DFT results

TiWRu2Si4 in P2/m | r²SCAN | DOS near EF (about ±0.2 eV): 0.497 states/eV per atom
Ca2LiGa3Al4 in P-4m2 | PET-OMat-S (machine-learned potential) | B0: 50 GPa
NaSrSbCl6 in P312 | r²SCAN | C13: 13.44 GPa | C33: 22.42 GPa | C44: 8.40 GPa | Poisson's ratio (Hill): 0.323 | polycrystalline longitudinal elastic wave velocity vl: 3.300 km/s | transverse elastic wave velocity in the polycrystal: 1.688 km/s
Hf3IrAu2Al3 in P-62m | vdW-DF-C09 (remark: doubtful: it includes the strain energy of another functional's geometry) | formation energy from the elements: -0.75 eV atom⁻¹
MgLuAg2 in P4/mmm | optB88-vdW | DOS near EF (about ±0.2 eV): 0.528 states/eV per atom | Fermi velocity averaged over the Fermi surface: 6.331 10⁵ m/s
Zr4RuAlC2 in P-6m2 | r²SCAN | DOS near EF (about ±0.2 eV): 0.607 states/eV per atom
C4H8CuN2O4 in P2_1/c, at 4 gigapascals | PET-OMat-S+D3(BJ) (machine-learned potential) | mean atomic volume: 7.2 Å³ per atom; vs observed: C4H8CuN2O4 (P21/c) at ambient pressure: volume 8.43 Å³/atom (298 K, diffraction)
calcium metastannate in R-3 | GGA-PBEsol (remark: doubtful) | hole eff. mass (directional harmonic avg.): 2.165 m0
Fe5Pt3 in C2/m | AM05 | DOS near EF (about ±0.2 eV): 0.886 states/eV per atom | degree of spin polarisation around EF: -51.76 % | highest spin moment of any atom: 2.734 μB
YOI in P4/nmm, on the lattice of PuOI | rVV10 | calculated min. direct gap: 3.387 eV
Cr4Al11 in P-1, at 8 GPa | GGA-PBEsol (remark: doubtful: the cells may differ in a second way, such as a distortion that only some of them made, so their differences needn't come from the stated change) | mean atomic volume: 13.5 Å³ per atom
BaSrHf2O6 in I-42m | GGA-PBEsol | lowest Γ-point phonon frequency excluding acoustic modes (imaginary reported as negative): -41.37 cm^-1
selenious anhydride in P2_12_12_1, [100]–[001] shear strain: +2.4% | HSE06+BSE | Eb (lowest direct exciton): 1.041 eV | photon energy of the first optically allowed exciton resonance: 3.856 eV | 589 nm refractive index with excitonic contributions included: 2.177; vs observed: unstrained SeO2 (P42/mbc): refractive index 1.76 (at 589 nm)
Hf4Fe3Ir in P4/mmm | GGA-PBEsol | mean atomic volume: 15.5 Å³ per atom
BaLuTe2Cl in P4/mmm | GGA-PBEsol | mean atomic volume: 33.9 Å³ per atom
Cs2PdHg2Cl8 in C2/m, on the lattice of Tl2PdHg2Cl8 | HSE | calculated VBM–CBM gap: 3.27 eV
CaAuBi in P4/nmm | OFR2 | formation energy from the elements: -0.62 eV atom⁻¹
Co3Ni4 in R3 | PET-OMat-S (machine-learned potential) | C44: 84.70 GPa | Poisson's ratio (Hill): 0.267 | polycrystalline longitudinal elastic wave velocity vl: 5.836 km/s | transverse elastic wave velocity in the polycrystal: 3.291 km/s | Debye temperature ΘD from the average sound velocity: 493.6 K
NbMoCr3C2 in Cm, +2% uniaxial strain along [001] | PET-MAD-S 1.6 (machine-learned potential) | mean atomic volume: 10.9 Å³ per atom
Nb5MnRh4 in P4/mmm | GGA-PBEsol | mean atomic volume: 15.1 Å³ per atom
Y4AuHg in P4/mmm | r²SCAN | lowest Γ-point phonon frequency excluding acoustic modes (imaginary reported as negative): 44.89 cm^-1
BaB2PbO6 in R-3 | N12 | lowest Γ-point phonon frequency excluding acoustic modes (imaginary reported as negative): 81.50 cm^-1
tetragonal indium(II) telluride in I4/mcm | HISS | onset energy of strong light absorption (abs. coeff. 10/μm): 2.013 eV | reflectance at 589 nm: 39.31 % | real refractive index (589 nm): 4.296 | imaginary refractive index (589 nm): 0.518 | real refractive index (193 nm): 1.168 | imaginary refractive index (193 nm): 2.234
Al7P4Sb3 in R3, -2% biaxial strain in the (11-20) plane | PET-OMat-S (machine-learned potential) | E_strain: 8.301 meV atom⁻¹ | average in-plane stress (σxx + σyy)/2 (tensile > 0): -2.771 GPa